Calculated properties

Compound & Space group & Case & Functional & Remark & Result & observed \\
\hline
Al2CuMg(001) & Cmcm & 3.6 Å thick & DFT-PBE & - & surface energy σ 1.43 J/m2 & - \\
CdPbSSe & P3m1 & Bi substituting for Cd (Bi_Cd), 1/9 substitution & DFT (LDA) & doubtful: it includes the strain energy of another functional's geometry & ΔE_sub 0.83 eV & - \\
PbHgBa(001) & C2/m & 18.3 Å thick & DFT-PBE & - & workfunction 2.78 eV & - \\
4H-ZnS(11-20) & - & 9.6 Å thick & HSE06@PBE & - & computed minimum vertical band gap 3.590 eV & bulk ZnS (4H, P63mc): band gap 3.85 eV \\
AlN & Fm-3m & O substituting for N, 1 in 16 & PBE+D4 & doubtful: it includes the strain energy of another functional's geometry & ΔE_sub 1.25 eV & - \\
delafossite InAgO2 & - & - & DFT-r2SCAN & - & computed minimum vertical band gap 1.505 eV & smallest direct gap 3.0 eV (3-layer polytype, powder, diffuse reflectance) \\
Cu3Au-type AuAg3 & - & - & DFT-PBE & - & mass density 12.11 g/cc; cell length a 4.148 Å; mean interatomic distance between gold and its 12 nearest neighbouring atoms 2.933 Å; mean interatomic distance between silver and its 12 nearest neighbouring atoms 2.933 Å & - \\
CuCa2O2Br2 & I4/mmm & - & PBE+D3(BJ) & - & D(E) averaged from about 0.2 eV below to about 0.2 eV above EF 0.126 states/eV per atom & - \\
Mn2Zr Laves phase(10-10) & - & 12.6 Å thick & DFT-PBEsol & - & workfunction 3.62 eV & - \\
orthorhombic ZnGeN2 & Pna21 & (010) surface, 9.7 Å film & revPBE & doubtful: it includes the strain energy of another functional's geometry & surface energy σ 1.54 J/m2 & - \\
WMo7N8 & P-6m2 & - & DFT-r2SCAN & - & D(E) averaged from about 0.4 eV below to about 0.4 eV above EF 0.371 states/eV per atom & - \\
CuPt-ordered In2AsSb & - & - & PBE+D3(BJ) & doubtful & D(E) averaged from about 0.2 eV below to about 0.2 eV above EF 0.024 states/eV per atom & - \\
rock-salt PbTe & Fm-3m & (001) surface, 9.8 Å film & r2SCAN+rVV10 & - & electron affinity (EA) 3.68 eV & PbTe (Fm-3m): electron affinity 4.6 eV \\
Cu4OS(110) & P-43m & 6.4 Å thick & DFT (LDA) & - & E_vac − E_VBM 5.55 eV & - \\
Na2MgSeS & I212121 & - & MACE-MPA-0 (machine-learned potential) & - & bulk modulus B 26 GPa & - \\
Bi2O2S & I4/mmm & (101) surface, 7.4 Å film & HSE06@PBE & - & electron affinity (EA) 2.71 eV & - \\
GaAl2F9 & Cmmm & S substituting for F (site 4 of 4), 1 in 18 & DFT-r2SCAN & - & cell length a 5.330 Å; cell length b 15.81 Å; c-axis lattice parameter 3.661 Å; average distance from the impurity site to the 2 nearest atoms 2.207 Å; ΔV_atom/V_atom 5.122 % & - \\
In2AlSc3N6 & Pmm2 & - & SevenNet-l3i5 (machine-learned potential) & - & formation energy from the elements -0.99 eV atom⁻¹ & - \\
SiGe5N8 & Pm & Al substituting for Ge (site 3 of 5), 1 in 10 & DFT-PBEsol & - & cell length a 7.971 Å; cell length b 3.047 Å; c-axis lattice parameter 7.999 Å; average distance from the impurity site to the 4 nearest atoms 1.842 Å; ΔV_atom/V_atom 0.335 % & - \\
ReHf2WSe8 & Pmm2 & - & r2SCAN+rVV10 & - & D(E) averaged from about 0.4 eV below to about 0.4 eV above EF 0.369 states/eV per atom & - \\
WTaSi4(010) & Cmmm & 8.0 Å thick & DFT-PBEsol & - & surface energy σ 2.43 J/m2 & - \\
2H-WTe2 & - & 2D form, number of layers: 3 & vdW-DF2 & - & electron effective mass 0.33 m_0 & - \\
Ti3HfN4 & R-3m & Zr substituting for Ti (Zr_Ti) (site 2 of 2), 1/12 substitution & PET-MAD-S 1.6 (machine-learned potential) & - & ΔE_sub 0.33 eV & - \\
Sn2CGe & R3m & - & DFT (LDA) & - & cell length a 3.871 Å; c-axis lattice parameter 19.70 Å; mass density 6.276 g/cc; mean nearest-neighbour (NN) spacing 2.301 Å; minimum interatomic distance 2.184 Å & - \\